Simulation summary

- W3S4Te2 [Cm], atomically thin sheet, 1-layer: SevenNet-0+D3(BJ) (machine-learned potential) E_form -0.59 eV atom⁻¹
- Y5HfP6 [C2/m]: MACE-MPA-0 (machine-learned potential) E_form -1.59 eV atom⁻¹
- KZrTe2 [R3m], (11-20) face, t_film = 8.1 Å: PBEsol E_surf 0.40 J/m^2
- Ni2AuCu [I-4m2], neutral Au vacancy, 32-atom cell, from the pure elements: r2SCAN+rVV10 (remark: doubtful: it includes the strain energy of another functional's geometry) formation energy E_f 1.90 eV
- Cs2P3 [Fmmm]: HSE06 atomic volume 36.6 Å^3/atom; vs experimental value: volume = 35.29 Å³/atom (diffraction)
- RaGaAs [P3m1], (11-20) surface, 8.7 Å film: SG4 valence band maximum below the vacuum level 2.97 eV
- InAlO2 [R-3m], Ge replacing Al, 1 out of 7: PET-OMAD-S (machine-learned potential) substitution energy E_sub 3.30 eV
- Sc3FeIn3Ge2 [P-62m]: HSE06 DOS near E_F (about ±0.2 eV) 0.199 states/eV per atom
- Ca5Ga2Al [Fmmm], neutral Ca monovacancy (14-fold site), 32 atoms per supercell: r2SCAN average outward breathing displacement of the defect's nearest neighbours -0.035 Å, greatest distance moved by any host atom 0.215 Å
- ZrNbSi [Pnma], (010) face, t_film = 7.2 Å: r2SCAN average nearest-neighbor distance 2.638 Å, film thickness (nucleus to nucleus) 5.409 Å, shortest interatomic distance d_min 2.577 Å
- Zr3TiN4 [P-1], C replacing N (next to 1 Ti and 5 Zr), 1 out of 16: PBEsol DOS near E_F (about ±0.4 eV) 0.364 states/eV per atom
- AcOBr [P4/nmm], (100) face, t_film = 4.3 Å: HSE06 average nearest-neighbor distance 2.669 Å, film thickness (nucleus to nucleus) 3.424 Å, shortest interatomic distance d_min 2.363 Å
- RuIr2 [Immm]: PBEsol+DMFT largest paramagnetic-state d-shell local moment at long times 0.095 Bohr magnetons, largest instantaneous d-shell magnetic moment 1.570 Bohr magnetons, QP mass enhancement 1.076
- Ba2Ag [Pnma], (010) face, t_film = 9.5 Å: r2SCAN E_surf 0.41 J/m^2
- Ba2ZnSi2O7 [C2/c], S replacing O (site 4 of 4), 1 out of 14: r2SCAN substitution energy E_sub 3.23 eV
- CdHgTe2 [P3m1], Tl substituting for Hg, 1 in 9: HSE06 (remark: doubtful: it includes the strain energy of another functional's geometry) substitution energy E_sub 0.61 eV
- TiPtAu [I4mm], neutral Pt monovacancy, 27 atoms per supercell: vdW-DF-cx (remark: doubtful: the average over energy may be far from the value at the Fermi level itself, and can even change the other way) DOS near E_F (about ±0.4 eV) 0.500 states/eV per atom
- Ba2ThAg2Se5 [C2/m], (010) face, t_film = 6.5 Å: HISS computed minimum direct energy gap 1.974 eV
- CaSc2O4 [I41/amd], P replacing O, 1 out of 16: TASK M_tot per cell 1 Bohr magnetons, highest spin moment of any atom 0.353 Bohr magnetons
- Ge3SeTe2 [P3m1], (11-20) face, t_film = 10.2 Å: PBEsol conduction band minimum below the vacuum level 4.25 eV
- MnCu2Zn6 [C2/m], (010) face, t_film = 5.7 Å: HSE12 (remark: not the ground state) vacuum work function 4.15 eV
- Ba4Zn4N [I4/mmm], Rb substituting for Ba, 1 in 16: HSE03 DOS near E_F (about ±0.4 eV) 0.655 states/eV per atom
- Cd3HgS2Te2 [Amm2], Ag replacing Cd (site 1 of 2), 1 out of 12: r2SCAN lattice parameter a 4.391 Å, unit-cell parameter b 8.676 Å, lattice parameter c 12.57 Å, mean dopant–neighbour distance over the 4 closest atoms 2.657 Å, relative change in volume per atom -0.778 %
- SrCaMgPSb [Cmc21]: SevenNet-l3i5 (machine-learned potential) bulk modulus K 42 GPa
- Ba2PI [R-3m], (11-20) face, t_film = 11.7 Å: HSE06 conduction band minimum below the vacuum level 1.71 eV
- Sn3GeO8 [Pmmm], P replacing O (site 4 of 4), 1 out of 16: PBEsol+D3(BJ) computed energy gap between occupied and unoccupied states 0.000 eV
- CaZnAl [Imm2], (100) surface, 4.5 Å film: PBEsol vacuum work function 3.47 eV
- Mn5Co2 [C2/c], (100) surface, 10.7 Å film: PBEsol (remark: doubtful) vacuum work function 4.05 eV
- Ba5Au2O8 [I4/mmm], neutral O vacancy, 30-atom cell: r2SCAN average outward breathing displacement of the defect's nearest neighbours -0.161 Å, greatest distance moved by any host atom 0.428 Å
- Pt2Pd8Sn [C2/m]: PBEsol Debye temperature from elastic constants 281.9 K
- RbK2SbBr6 [R3], neutral Sb vacancy, 40-atom cell: PBEsol computed largest eigenvalue gap in the neighborhood of the Fermi level 2.521 eV, computed energy gap between occupied and unoccupied states 0.427 eV
- Ru3Ir2NiAl2, (110) surface slab, ~8 Å thick, indexed on the ordered crystal's axes: HSE06 vacuum work function 5.08 eV